{"compound": "CuGaSSe", "space_group": "Cc, #9", "system": "-2.4% (100) biaxial strain", "method": "PET-MAD-S 1.6 (machine-learned potential)", "volume [Å^3/atom]": 19.5}
{"compound": "Nb₂S₅", "space_group": "I4/mmm, #139", "system": "external pressure of 7.5 GPa", "method": "DFT-PBEsol", "volume [Å^3/atom]": 23.3}
{"compound": "CuAgCl₂", "space_group": "P4̄m2, #115", "system": "external pressure of 2 GPa", "method": "DFT-PBEsol", "volume [Å^3/atom]": 20.6}
{"compound": "ZrCuSiAs", "space_group": "P4/nmm, #129", "system": "-1% (001) biaxial strain", "method": "DFT-PBEsol", "volume [Å^3/atom]": 15.6}
{"compound": "sodium hexafluorophosphate (NaPF₆)", "space_group": "Fm3̄m, #225", "method": "DFT-PBEsol", "volume [Å^3/atom]": 15.1, "experiment": "volume 13.79 Å³/atom (diffraction)"}
{"compound": "Pb₂ZrNbO₆", "space_group": "P4/mmm, #123", "system": "external pressure of 8 GPa", "method": "DFT-PBEsol", "volume [Å^3/atom]": 13.2}
{"compound": "Hg₂SeTe", "space_group": "P3m1, #156", "method": "MACE-MPA-0 (machine-learned potential)", "volume [Å^3/atom]": 34.1}
{"compound": "HfZr3O8", "space_group": "P-4m2", "system": "+0.8% uniaxial strain along [110]", "method": "DFT-r2SCAN", "volume [Å^3/atom]": 11.3}
{"compound": "La5Ge3", "space_group": "P63/mcm", "method": "DFT-PBE", "volume [Å^3/atom]": 30.7}
{"compound": "GeSc₂SeTe₃", "space_group": "Imm2, #44", "system": "external pressure of 1 GPa", "method": "DFT-PBE", "volume [Å^3/atom]": 27.7}
{"compound": "Ti2MoN3", "space_group": "P-3m1", "system": "at 5 GPa", "method": "DFT-PBEsol", "volume [Å^3/atom]": 9.3}
{"compound": "Ga2Al2Se3S", "space_group": "P3m1", "system": "at 3 GPa", "method": "DFT (LDA)", "volume [Å^3/atom]": 21.4}